Simulation summary

CsZn2BO3Cl2 (space group R32) / HSE06 hybrid DFT / calculated band gap: 5.57 eV
potassium lead antimonide K<sub>2</sub>PbSb<sub>2</sub> (space group Ibam) / r2SCAN meta-GGA / calculated band gap: 0.19 eV
SnGe12Si3 (space group P3m1) / TM / calculated band gap: 0.00 eV
AlAsS<sub>3</sub>Se (space group P1) / DFT-LDA / calculated band gap: 1.20 eV
ScIn<sub>3</sub>BN<sub>5</sub> (space group R3m) / DSH / calculated band gap: 1.34 eV
ZnSnTeO6 (space group P312) / WC / calculated band gap: 1.35 eV
Mo, +1% uniaxial strain along [110] / LDA (VWN) / calculated band gap: 0.00 eV [experimental value: unstrained Mo (Im-3m): band gap = 0 eV (a metal, no gap)]
TiTaPd2Si2 (space group Amm2), on the lattice of TiTaNi2Si2 / r²SCAN+rVV10 / calculated band gap: 0.00 eV
Hf-W-Ga compound Hf<sub>2</sub>WGa<sub>3</sub> (space group R-3m) / HSE06 hybrid DFT / calculated band gap: 0.00 eV
Nb-Ni-Cu compound NbNiCu<sub>2</sub> (space group P4mm), on the lattice of MoNiCu2 / HISS / calculated band gap: 0.00 eV
barium lanthanum tantalum oxide Ba<sub>2</sub>LaTaO<sub>6</sub> (space group R-3), -3% biaxial strain in the (0001) plane, other dimensions held / HSE06 hybrid DFT / calculated band gap: 5.00 eV
chalcopyrite MgSiAs2 (space group I-42d), -2% biaxial strain in the (110) plane / mTASK / calculated band gap: 2.24 eV [experimental value: unstrained MgSiAs2 (I-42d): band gap = 1.83 eV]
zinc indium gallium oxide Zn<sub>4</sub>InGaO<sub>7</sub> (space group P6<sub>3</sub>/mmc) / HSE06 hybrid DFT / calculated band gap: 2.78 eV [experimental value: Zn4InGaO7 (amorphous): optical gap = 2.85 eV (298 K, nominal target composition, film Zn content differs, Tauc plot)]
Hf<sub>4</sub>SiC<sub>2</sub>As (space group P-6m2) / HSE06 hybrid DFT / calculated band gap: 0.00 eV
Sr<sub>2</sub>GeO<sub>4</sub> (space group P2<sub>1</sub>/m) / RS-DDH / calculated band gap: 6.78 eV
strontium tin oxide Sr<sub>2</sub>SnO<sub>4</sub> (space group P2<sub>1</sub>/m), at 4 GPa / GW (G0W0 from r²SCAN) / calculated band gap: 4.71 eV [experimental value: Sr2SnO4 (Cmce) at ambient pressure: optical gap = 4.6 eV (roughly, at an unstated temperature, by optical absorption)]
magnesium cadmium mercury sulfide MgCdHg<sub>2</sub>S<sub>4</sub> (space group Pm) / HSE06 hybrid DFT / calculated band gap: 1.69 eV
Mg<sub>2</sub>Cd<sub>4</sub>S<sub>3</sub>Se<sub>3</sub> (space group P3m1), -1% biaxial strain in the (0001) plane / PBEsol+D3(BJ) / calculated band gap: 0.96 eV
Mg<sub>2</sub>Ge<sub>2</sub>PBi<sub>3</sub> (space group C2), +4.5% shear strain between [001] and [010] / HSE06 hybrid DFT / calculated band gap: 0.18 eV
Al<sub>3</sub>N<sub>2</sub>P (space group P31m) / r²SCANh / calculated band gap: 2.42 eV
vanadium tantalum silicide VTaSi (space group P4/nmm), on the lattice of HfTaSi / HSE06 hybrid DFT / calculated band gap: 0.00 eV
PbSiO<sub>4</sub> (space group Cmmm), on the lattice of SnSiO4 / HSE06 hybrid DFT / calculated band gap: 2.81 eV
Mg<sub>2</sub>PbGePAs<sub>3</sub> (space group P1) / HISS / calculated band gap: 1.54 eV
beta-Si<sub>3</sub>N<sub>4</sub> (space group P6<sub>3</sub>/m) / AK13 / calculated band gap: 5.52 eV [experimental value: Si3N4 (amorphous): band gap = 5.0 eV (approximate value)]
Zr<sub>2</sub>AlSiGe (space group Imm2) / GGA-PBEsol / calculated band gap: 0.00 eV
Rb2ZrCl6 (space group R-3), +1.2% biaxial strain in the (11-20) plane / v2-sregTM / calculated band gap: 3.68 eV
copper aluminum gallium sulfide Cu<sub>3</sub>AlGa<sub>2</sub>S<sub>6</sub> (space group C2/m) / RS-DDH / calculated band gap: 1.90 eV
ZnHg3Se4 (space group P-43m) / SCAN0 / calculated band gap: 1.01 eV
cesium rubidium lithium chloride CsRbLi<sub>4</sub>Cl<sub>6</sub> (space group C2/m) / DD-RSH-CAM / calculated band gap: 8.74 eV
Ca-Pd-Sn compound CaPd<sub>2</sub>Sn (space group R-3m) / DFT-LDA / calculated band gap: 0.00 eV
Mg-Hg-Pb compound Mg<sub>2</sub>HgPb (space group Fm-3m) / GGA-PBEsol / calculated band gap: 0.00 eV
Ti-V-Mn compound Ti<sub>2</sub>V<sub>2</sub>Mn (space group I4/mmm) / HSE06 hybrid DFT / calculated band gap: 0.00 eV